Task: estimate the HISS result for a neutral O vacancy (5-fold site) in GdAlO3 in Imma (40-atom cell).
Answer: theoretical maximum gap around the Fermi energy 3.811 eV, theoretical E_LUMO − E_HOMO 2.504 eV, cell spin magnetic moment 56 μ_B and highest spin moment of any atom 6.972 μ_B
In experiments on undoped GdAlO3 (Pnma), the optical gap is 7.08 eV (host exciton energy).

Q: What does GFN1-xTB (tight binding) give for SnGe4CSi2 in P1?
A: The bulk modulus is 87 GPa.

Q: What does HSE06 give for the (001) surface of Ti4CrN5 (titanium chromium nitride) in I4/mmm, No. 139 (10.4 Å thick layer) (remark: not the ground state; doubtful: it includes the strain energy of another functional's geometry)?
A: The surface energy per unit area is 1.63 J/m².

Task: estimate the PET-OMAD-S (machine-learned potential) result for intermetallic Zr3Sn in Pm-3m, No. 221.
Answer: mean atomic volume 21.3 Å3/atom
Measurements on Zr3Sn (Pm-3n) find a volume of 22.31 Å³/atom (diffraction).

Task: estimate the r2SCAN+SOC result for a substitutional Zn impurity at the Ge site in Pd2Ge (palladium germanide) in I4/mmm, No. 139 (substituted fraction x = 1/8).
Answer: near-Fermi-level density of states (DOS, window half-width ≈ 0.4 eV) 0.410 states/eV per atom

Task: estimate the PET-OMAD-S (machine-learned potential) result for Ti5V3N2 in I4/mmm.
Answer: mean atomic volume 13.1 Å3/atom

Q: What does HSE06 give for the (110) surface of intermetallic Y3Zn2Al3 in Cmcm, No. 63 (8.1 Å thick layer) (remark: doubtful: it includes the strain energy of another functional's geometry)?
A: The surface energy per unit area is 1.41 J/m².

Task: estimate the LDA result for the (111) surface of vacancy-ordered double perovskite Cl6Rb2Zr (5.8 Å thick layer).
Answer: ionization energy 7.07 eV

Task: estimate the PBEsol result for the (101) surface of BaAl2Si2 in I4/mmm (8.0 Å film).
Answer: near-Fermi-level density of states (DOS, window half-width ≈ 0.2 eV) 0.309 states/eV per atom

Task: estimate the MACE-MPA-0+D3(BJ) (machine-learned potential) result for CaAgP (calcium silver phosphide) in P-62m, No. 189.
Answer: formation energy from the elements -0.81 eV/atom

Q: What does r²SCAN give for Fe substituting for Cu in Cu2ZnSnSe4 in I-42m (1 in 10)?
A: The lattice parameter a is 5.702 Å, the unit cell dimension c is 11.44 Å, the mean distance between the dopant and its 4 nearest neighbours is 2.430 Å and the volume change per atom is 0.621 %.

Task: estimate the HSE06 result for the (001) surface of ZrSnO4 in C2/c (3.8 Å film).
Answer: ionization energy 7.72 eV

Task: estimate the r2SCAN+SOC result for a neutral Al vacancy defect (site 2 of 2) in intermetallic PdAl3 in Pnma, No. 62 (calculated in a cell of 32 atoms).
Answer: near-Fermi-level density of states (DOS, window half-width ≈ 0.4 eV) 0.291 states/eV per atom

Q: What does MS-B86bl give for Sr2TaNbN2O4 in I4 (remark: doubtful)?
A: The hole effective mass (harmonic mean over directions) is 0.592 m₀.

Task: estimate the r2SCAN+D3(BJ) result for As3Te4 in C2/m, No. 12.
Answer: density ρ 6.244 g/cm3, ⟨d_NN⟩ 2.772 Å and average bond length from Te to its 3 closest atoms 2.860 Å

Task: estimate the SevenNet-0 (machine-learned potential) result for Ba2TiMnSe6 (barium titanium manganese selenide) in P-3m1, No. 164 (remark: not the ground state).
Answer: mean atomic volume 26.7 Å3/atom

Task: estimate the r²SCAN result for a substitutional Si impurity at the B site in B2GeMnO6 in R-3, No. 148 (substituted fraction x = 1/8).
Answer: substitutional energy 2.19 eV

Q: What does r²SCAN give for a neutral Ag vacancy defect (site 2 of 3) in Au6Ag5Ge (gold silver germanide) in Immm, No. 71 (calculated in a cell of 36 atoms)?
A: The average nearest-neighbor outward relaxation at the defect site is -0.080 Å and the maximum host-atom displacement Δr_max is 0.206 Å.

Task: estimate the LDA result for the (110) surface of intermetallic Ag4Al in I4/m, No. 87 (4.5 Å thick layer).
Answer: surface energy per unit area 1.60 J/m²

Q: What does HSE06 give for Fe substituting for W in WP2 in Cmc21 (1 in 12)?
A: The near-Fermi-level density of states (DOS, window half-width ≈ 0.4 eV) is 0.135 states/eV per atom, the spin polarisation near the Fermi level is 2.07 %, the cell spin magnetic moment is 2.106 μ_B and the highest spin moment of any atom is 2.754 μ_B.

Q: What does PBEsol give for Zn substituting for Li in LiMnO2 in Fddd (1 in 8)?
A: The cell spin magnetic moment is 0.993 μ_B and the highest spin moment of any atom is 3.556 μ_B.

Q: What does PBEsol give for SrTeO4 in Pbcn?
A: The formation energy from the elements is -1.87 eV/atom.

Task: estimate the EV93 result for the (010) surface of La3NiSi3 (lanthanum nickel silicide) in Imm2, No. 44 (4.3 Å thick layer).
Answer: near-Fermi-level density of states (DOS, window half-width ≈ 0.2 eV) 1.078 states/eV per atom

Q: What does BLYP give for intermetallic Au2SnBi in P-6m2, No. 187 (remark: doubtful)?
A: The mean Fermi velocity ⟨v_F⟩ is 7.816 10⁵ m/s.